Simulation summary

Formula & Symmetry & Method & Result & experiment \\
\hline
cadmium germanium phosphide & P-4m2 & r²SCAN & crystal density 4.56 g/cm^3; decomposition energy ΔE$_{d}$ (compound minus competing phases) 77 meV/atom; cohesive energy 3.02 eV atom⁻¹ & CdGeP2 (chalcopyrite, I-42d): density = 4.48 g/cm³ \\
Sm2MnRu2RhSi4 & C222 & r²SCAN & shear modulus 93 GPa; tensile modulus 230 GPa & - \\
Cs$_{2}$ZrSe$_{3}$ & Cmcm & r2SCAN+rVV10 & energy to release solid Se 2.56 eV per Se atom; mass of selenium liberated in step 1 relative to initial sample mass 6.6 % & - \\
Ta$_{9}$W$_{5}$Rh$_{2}$ & I4/mmm & PBE & crystal density 16.84 g/cm^3; cohesive energy 8.13 eV atom⁻¹; N(E$_{F}$) 0.56 per eV per atom & - \\
CBBF & R32 & r2SCAN+rVV10 & net magnetization 0.0 Bohr magnetons per atom & - \\
Sr$_{8}$NiSn & C2 & r²SCAN & volume 47 A^3/atom & - \\
K$_{2}$MgCl$_{4}$ & I4/mmm & HSE06 & calculated E$_{g}$ (direct) 6.63 eV & - \\
Al$_{2}$SmLa$_{3}$ & Fmm2, No. 42 & r²SCAN & formation energy -0.2 eV atom⁻¹ & - \\
hexagonal TlFeO3 & P6_3/mmc, #194 & r2SCAN+rVV10 & formation energy -1.3 eV atom⁻¹ & - \\
Tl$_{2}$Mg$_{3}$Se$_{4}$ & Ibam & HSE06 & calculated E$_{g}$ (direct) 2.87 eV & - \\
potassium nitrite & P2$_{1}$/c & r²SCAN & volume 18 A^3/atom & KNO2 (Cm): volume = 18.41 Å³/atom (diffraction) \\
Re3B & Cmcm & PBE & volume 13 A^3/atom & volume = 12.21 Å³/atom (diffraction) \\
LaMnGeF & P4/nmm & r2SCAN+rVV10 & calculated energy gap 0.0 eV & - \\
NiFeS$_{15}$ & P1 & PBE & largest atom-resolved magnetic moment 0.98 μ_B; μ_0M_s 0.04 T; energy gain of the FM state over the most stable alternative spin configuration 0.0 meV per magnetic atom & - \\
YNb$_{2}$Si$_{2}$ & I4/mmm & r²SCAN & crystal density 5.83 g/cm^3; cohesive energy 6.00 eV atom⁻¹; N(E$_{F}$) 0.33 per eV per atom & - \\
Sc$_{5}$Ga$_{3}$ & P6$_{3}$/mcm & r²SCAN & crystal density 4.29 g/cm^3; cohesive energy 4.17 eV atom⁻¹ & - \\
CrBe$_{3}$ & Pm-3m & r²SCAN & volume 9 A^3/atom & - \\
Zr$_{3}$MnN & Pm-3m & r²SCAN & crystal density 6.37 g/cm^3; decomposition energy ΔE$_{d}$ (compound minus competing phases) 72 meV/atom; cohesive energy 5.83 eV atom⁻¹; N(E$_{F}$) 0.73 per eV per atom & - \\
K$_{3}$VAs$_{2}$ & Ibam & r²SCAN & net magnetization 0.3 Bohr magnetons per atom & - \\
Rh$_{3}$IrAl$_{4}$ & P4/mmm & r²SCAN & volume 13 A^3/atom & - \\
ScAlTe$_{2}$Cl$_{2}$ & P3m1 & r2SCAN+D4 & crystal density 3.65 g/cm^3; decomposition energy ΔE$_{d}$ (compound minus competing phases) 89 meV/atom & - \\
Tl$_{4}$I$_{3}$Br & Im-3m & r2SCAN+rVV10 & volume 35 A^3/atom & - \\
MgPd3O4 & P-43n & HSE06 & calculated energy gap 0.8 eV & - \\
MnCoB8 & P2/m & r²SCAN & crystal density 4.62 g/cm^3; decomposition energy ΔE$_{d}$ (compound minus competing phases) 47 meV/atom; cohesive energy 5.88 eV atom⁻¹; N(E$_{F}$) 0.20 per eV per atom & - \\